Ru₃Zn in P-6m2, -1% biaxial strain in the (10-10) plane / PET-OMat-S (machine-learned potential) / volume 13.7 Å³/atom
YAlCl₆ in C2 / optB88-vdW / volume 25.5 Å³/atom
Mg3ZnO4 in P3m1, +0.75% biaxial strain in the (0001) plane / DFT (PBEsol) / volume 12.0 Å³/atom
CdI2-type silicon disulfide / PET-OMat-S+D3(BJ) (machine-learned potential) / volume 17.9 Å³/atom [observed: SiS2 (I-42d): volume 21.34 Å³/atom (diffraction)]
Hf₄Ge₄Se₃S in I4mm / hybrid DFT (HSE06) / volume 18.4 Å³/atom
NaIr₃B in P6/mmm / mBEEF / volume 13.7 Å³/atom
Zr₃As in Pm-3n / hybrid DFT (HSE06) / volume 20.1 Å³/atom
Ba₂RuZnO₆ in Fm-3m, -1% uniaxial strain along [111] / DFT (PBEsol) (remark: not the ground state) / volume 12.8 Å³/atom
Ti₈Mo₂NiPd in I4/mmm / DFT (r2SCAN) / volume 15.7 Å³/atom
Mg₂Cd₂HgSeTe₄ in Cm, -3% biaxial strain in the (010) plane / hybrid DFT (HSE06) / volume 32.3 Å³/atom
CaO in P63/mmc, +0.75% biaxial strain in the (0001) plane / DFT (LDA) / volume 13.2 Å³/atom [observed: unstrained CaO (Fm-3m): volume 13.95 Å³/atom (298 K, diffraction)]
Ta₆TiVCo₄ in Amm2 / PET-OMat-S (machine-learned potential) / volume 15.1 Å³/atom